When InBP2 (space group P-4m2) is calculated with PBE, the shear modulus (Hill average) is 55.03 GPa, the Young's modulus (Hill average) is 137.8 GPa, the elastic constant C11 is 168.0 GPa, the elastic constant C12 is 33.06 GPa, the elastic constant C13 is 62.06 GPa and the elastic constant C33 is 191.3 GPa.

When VTi3O8 (space group Cm) is calculated with MACE-MPA-0+D3(BJ) (machine-learned potential), the shear modulus (Hill average) is 54.47 GPa, the Young's modulus (Hill average) is 147.0 GPa, the Poisson's ratio (Hill average) is 0.350, the longitudinal speed of sound in a polycrystal is 7.967 km/s, the transverse speed of sound in a polycrystal is 3.832 km/s and the elastic Debye temperature is 559.7 K.

We ran SevenNet-0 (machine-learned potential) on CdAu6Li (space group P4/mmm) and found that its shear modulus (Hill average) is 7.75 GPa, its Young's modulus (Hill average) is 22.67 GPa, its elastic constant C11 is 123.5 GPa, its elastic constant C12 is 99.94 GPa, its elastic constant C13 is 95.55 GPa and its elastic constant C33 is 109.4 GPa.

As measured, PbTe (Fm-3m) has a shear modulus of 21.1 GPa (rock salt, ultrasonic sound velocity), a Young's modulus of 56.9 GPa, a C11 of 107.2 GPa (single crystal, 298 K, adiabatic), a C12 of 8 GPa (cubic), a C44 of 13.43 GPa (rock salt, 300 K) and a Poisson's ratio of 0.26. When rock salt PbTe (space group Fm-3m) is calculated with rSCAN, the shear modulus (Hill average) is 26.39 GPa, the Young's modulus (Hill average) is 65.42 GPa, the elastic constant C11 is 113.7 GPa, the elastic constant C12 is 5.94 GPa, the elastic constant C44 is 15.65 GPa and the Poisson's ratio (Hill average) is 0.239.

When InN (space group P-6m2) is calculated with GFN1-xTB (tight binding) (remark: doubtful: the cell is unstable against strain in DFT), the shear modulus (Hill average) is 23.12 GPa, the Young's modulus (Hill average) is 64.69 GPa and the Poisson's ratio (Hill average) is 0.399.

We ran PET-OMAD-S (machine-learned potential) on HfTi2CN2 (space group P3m1) and found that its shear modulus (Hill average) is 167.4 GPa, its Young's modulus (Hill average) is 410.5 GPa, its elastic constant C11 is 462.6 GPa, its elastic constant C12 is 131.4 GPa, its elastic constant C13 is 155.9 GPa and its elastic constant C33 is 435.2 GPa.

When In3AlN4 (space group Pm-3m) is calculated with SevenNet-l3i5 (machine-learned potential), the shear modulus (Hill average) is 94.00 GPa, the Young's modulus (Hill average) is 241.5 GPa, the elastic constant C11 is 295.1 GPa, the elastic constant C12 is 133.0 GPa and the elastic constant C44 is 103.8 GPa.

In the lab, GeO2 (P42/mnm) shows a shear modulus of 150.9 GPa (rutile, 293 K, Hill average of single-crystal elastic constants, ultrasonic pulse), a Young's modulus of 378 GPa (tetragonal), a C11 of 337.2 GPa (single crystal, ultrasonics), a C12 of 188.2 GPa (single crystal, ultrasonics) and a C13 of 187.4 GPa (single crystal, ultrasonics). When rutile GeO2 (space group P42/mnm) is calculated with r2SCAN, the shear modulus (Hill average) is 150.5 GPa, the Young's modulus (Hill average) is 380.9 GPa, the elastic constant C11 is 345.5 GPa, the elastic constant C12 is 209.5 GPa and the elastic constant C13 is 193.1 GPa.

When PdCoFe2 (space group P2/m) is calculated with EAM (force field), the shear modulus (Hill average) is 46.62 GPa, the Young's modulus (Hill average) is 127.3 GPa, the Poisson's ratio (Hill average) is 0.365, the longitudinal speed of sound in a polycrystal is 4.862 km/s, the transverse speed of sound in a polycrystal is 2.241 km/s and the elastic Debye temperature is 324.8 K.

We ran RPBE on RuGe (space group Pm-3m) (at the lattice parameters of RuSi) and found that its shear modulus (Hill average) is 116.7 GPa, its Young's modulus (Hill average) is 313.6 GPa, its elastic constant C11 is 564.1 GPa, its elastic constant C12 is 219.9 GPa, its elastic constant C44 is 89.54 GPa and its Poisson's ratio (Hill average) is 0.344.

When Hf2GeSiO8 (space group I-4) is calculated with MACE-MPA-0 (machine-learned potential), the shear modulus (Hill average) is 96.47 GPa, the Young's modulus (Hill average) is 252.9 GPa, the elastic constant C11 is 411.3 GPa, the elastic constant C12 is 168.2 GPa, the elastic constant C13 is 140.2 GPa and the elastic constant C33 is 312.0 GPa.

We ran PET-OMAD-S (machine-learned potential) on Cd3Zn3S5Te (space group P3m1) and found that its shear modulus (Hill average) is 19.38 GPa, its Young's modulus (Hill average) is 52.60 GPa, its elastic constant C11 is 88.72 GPa, its elastic constant C12 is 48.46 GPa, its elastic constant C13 is 41.76 GPa and its elastic constant C33 is 110.3 GPa.

When NiIrGe2 (space group Pmn21) is calculated with PET-OMat-S (machine-learned potential), the shear modulus (Hill average) is 62.63 GPa and the Young's modulus (Hill average) is 164.2 GPa.

When PbGeSi14 (space group P-42m) is calculated with PET-OMAD-S (machine-learned potential), the shear modulus (Hill average) is 42.70 GPa, the Young's modulus (Hill average) is 108.8 GPa, the elastic constant C11 is 120.9 GPa, the elastic constant C12 is 60.18 GPa, the elastic constant C13 is 59.32 GPa and the elastic constant C33 is 122.1 GPa.

When Heusler Co2MnSi (space group Fm-3m) (on the lattice of Co2MnGa) is calculated with MACE-MPA-0 (machine-learned potential), the shear modulus (Hill average) is 77.86 GPa, the Young's modulus (Hill average) is 197.9 GPa, the elastic constant C11 is 202.5 GPa, the elastic constant C12 is 115.1 GPa, the elastic constant C44 is 114.6 GPa and the Poisson's ratio (Hill average) is 0.271.

We ran PET-MAD-S 1.6 (machine-learned potential) on MoTiCN (space group P3m1) and found that its shear modulus (Hill average) is 150.9 GPa, its Young's modulus (Hill average) is 380.9 GPa, its elastic constant C11 is 490.7 GPa, its elastic constant C12 is 178.7 GPa, its elastic constant C13 is 134.2 GPa and its elastic constant C33 is 529.1 GPa.

When NiPdPtFe (space group Cmmm) is calculated with PET-OMat-S (machine-learned potential), the shear modulus (Hill average) is 63.60 GPa and the Young's modulus (Hill average) is 168.1 GPa.

When CdPbSe2 (space group R-3m) is calculated with PBEsol, the shear modulus (Hill average) is 24.69 GPa, the Young's modulus (Hill average) is 65.45 GPa, the elastic constant C11 is 93.92 GPa, the elastic constant C12 is 45.86 GPa and the elastic constant C13 is 49.05 GPa.

When Re3Al (space group R-3m) is calculated with MACE-MPA-0 (machine-learned potential), the shear modulus (Hill average) is 71.68 GPa, the Young's modulus (Hill average) is 200.2 GPa, the elastic constant C11 is 480.1 GPa, the elastic constant C12 is 281.5 GPa, the elastic constant C13 is 217.1 GPa and the elastic constant C33 is 508.8 GPa.

We ran MACE-MPA-0 (machine-learned potential) on Fe3TiN (space group Pm-3m) and found that its shear modulus (Hill average) is 82.63 GPa, its Young's modulus (Hill average) is 218.8 GPa, its elastic constant C11 is 311.4 GPa, its elastic constant C12 is 155.0 GPa and its elastic constant C44 is 85.71 GPa.

We ran PET-OMAD-S (machine-learned potential) on Sn2Sc2Ca (space group P4mm) and found that its shear modulus (Hill average) is 10.62 GPa, its Young's modulus (Hill average) is 28.61 GPa, its elastic constant C11 is 60.41 GPa, its elastic constant C12 is 6.34 GPa, its elastic constant C13 is 26.52 GPa and its elastic constant C33 is 41.14 GPa.

When half-Heusler ZrNiGe (space group F-43m) is calculated with MACE-MPA-0 (machine-learned potential), the shear modulus (Hill average) is 72.25 GPa, the Young's modulus (Hill average) is 187.4 GPa, the elastic constant C11 is 238.9 GPa, the elastic constant C12 is 110.9 GPa and the elastic constant C44 is 78.35 GPa.

When GaSc2YN4 (space group I4/mmm) (at the lattice parameters of YSc2InN4) is calculated with r2SCAN+D3(BJ), the shear modulus (Hill average) is 106.3 GPa, the Young's modulus (Hill average) is 259.2 GPa, the elastic constant C11 is 278.0 GPa, the elastic constant C12 is 87.27 GPa and the elastic constant C13 is 110.1 GPa.

We ran PBE on MgGeN2 (space group R3m) and found that its shear modulus (Hill average) is 68.72 GPa, its Young's modulus (Hill average) is 175.0 GPa, its elastic constant C11 is 243.7 GPa, its elastic constant C12 is 86.39 GPa, its elastic constant C13 is 52.74 GPa and its elastic constant C33 is 288.6 GPa.

When Ba3Ge2 (space group P43212) is calculated with PET-OMAD-S (machine-learned potential), the shear modulus (Hill average) is 16.16 GPa, the Young's modulus (Hill average) is 41.13 GPa, the elastic constant C11 is 49.95 GPa, the elastic constant C12 is 15.86 GPa, the elastic constant C13 is 20.82 GPa and the elastic constant C33 is 58.50 GPa.

When cubic perovskite HgCsF3 (space group Pm-3m) is calculated with PET-MAD-S 1.6 (machine-learned potential), the shear modulus (Hill average) is 17.78 GPa, the Young's modulus (Hill average) is 48.38 GPa, the elastic constant C11 is 89.84 GPa, the elastic constant C12 is 41.64 GPa, the elastic constant C44 is 14.48 GPa and the Poisson's ratio (Hill average) is 0.360.

We ran PET-MAD-S 1.6 (machine-learned potential) on MgCaS2 (space group P4/mmm) and found that its shear modulus (Hill average) is 46.23 GPa, its Young's modulus (Hill average) is 112.9 GPa, its elastic constant C11 is 128.1 GPa, its elastic constant C12 is 43.34 GPa, its elastic constant C13 is 30.62 GPa and its elastic constant C33 is 141.9 GPa.

When Hg3STe2 (space group P3m1) is calculated with Stillinger-Weber (force field), the shear modulus (Hill average) is 16.11 GPa, the Young's modulus (Hill average) is 43.53 GPa, the elastic constant C11 is 71.82 GPa, the elastic constant C12 is 38.48 GPa, the elastic constant C13 is 35.51 GPa and the elastic constant C33 is 76.10 GPa.

In experiments on Rh (Fm-3m), the shear modulus is 154.2 GPa (single crystal, Voigt average of elastic constants measured at room temperature), the Young's modulus is 370 GPa, the C11 is 413 GPa (fcc, 300 K), the C12 is 194 GPa (fcc, 300 K), the C44 is 184 GPa (fcc, 300 K) and the Poisson's ratio is 0.27. When Rh is calculated with SevenNet-l3i5 (machine-learned potential), the shear modulus (Hill average) is 102.1 GPa, the Young's modulus (Hill average) is 271.8 GPa, the elastic constant C11 is 347.2 GPa, the elastic constant C12 is 229.5 GPa, the elastic constant C44 is 147.6 GPa and the Poisson's ratio (Hill average) is 0.331.

When NiMnC2O6 (space group R-3) is calculated with PET-OMat-S (machine-learned potential), the shear modulus (Hill average) is 52.97 GPa, the Young's modulus (Hill average) is 136.8 GPa, the elastic constant C11 is 226.1 GPa, the elastic constant C12 is 80.62 GPa, the elastic constant C13 is 69.53 GPa and the elastic constant C33 is 131.4 GPa.

When HfSiC2 (space group P63mc) is calculated with MACE-MPA-0 (machine-learned potential), the shear modulus (Hill average) is 26.42 GPa, the Young's modulus (Hill average) is 74.98 GPa, the elastic constant C11 is 196.2 GPa, the elastic constant C12 is 128.9 GPa, the elastic constant C13 is 113.3 GPa and the elastic constant C33 is 303.8 GPa.

We ran SevenNet-0 (machine-learned potential) on PdMgO2 (space group Pmna) and found that its shear modulus (Hill average) is 29.72 GPa, its Young's modulus (Hill average) is 82.39 GPa, its Poisson's ratio (Hill average) is 0.386, its longitudinal speed of sound in a polycrystal is 5.449 km/s, its transverse speed of sound in a polycrystal is 2.348 km/s and its elastic Debye temperature is 340.1 K.